Computed values

Formula  Space group  Case  Functional  Remark  Result  measured
MgAuSb  F-43m  -  DFT-r2SCAN  -  magnetic moment per atom 0.00 μB per atom  -
Cu4SnP10  R3m  -  DFT-r2SCAN  -  B0 66 GPa  -
BaPd2In  Pmmn  -  DFT-r2SCAN  -  ΔHf -0.70 eV/atom  -
Cu3SiO4  Cmme  -  DFT-HSE06  -  calculated E_gap 2.09 eV  -
HfMnP  Pnma  -  PBEsol+DMFT at 600 K with a fixed double counting  -  magnetic-ion contribution to the states at the poorer edge of the DMFT gap (0 if there is no gap or a wide band sets it) 0.00 %; site-averaged persistent magnetic moment μ_Mn in DMFT 1.76 μ_B  -
Pt8In  I4/mmm  (211) surface  DFT-r2SCAN  -  surface energy γ 1.75 J/m^2  -
Mn3Si2Se6  P-31c  (0001) surface plane  DFT-r2SCAN  may be polar  surface energy γ 0.61 J/m^2  -
potassium alanate  Pnma  (211) surface plane  DFT-r2SCAN  perhaps lowered by a distortion  surface energy γ 0.16 J/m^2  -
Rh2InTe  P21/c  -  G₀W₀@HSE06 with spin-orbit coupling  -  G₀W₀ margin of the topological class 0.01 eV  -
RbFeIO6  P312  -  r²SCAN+U  -  volume 16.1 Å³ per atom  -
A15 Ti3Ir  -  -  DFT-PBEsol  -  volume 15.2 Å³ per atom  volume = 15.71 Å³/atom (diffraction)
Mn5Co2  R-3m  (10-14) surface plane  DFT-r2SCAN  -  work function φ 3.88 eV  -
TiSnO4  P-421m  -  AFQMC on the volume (with the RPA's size correction)  -  AFQMC atomic volume 11.14 Å³ per atom; auxiliary-field quantum Monte Carlo correction to the volume -1.1 %; B_AFQMC 224.7 GPa  -
CaLaFeSnO6  Pc  -  r²SCAN+rVV10  -  ΔHf -2.68 eV/atom  -
Al2BiSb  I-42d  -  optB86b-vdW  -  volume 31.0 Å³ per atom  -
KMgP  P63/mmc  -  DFT-r2SCAN  -  volume 27.5 Å³ per atom  -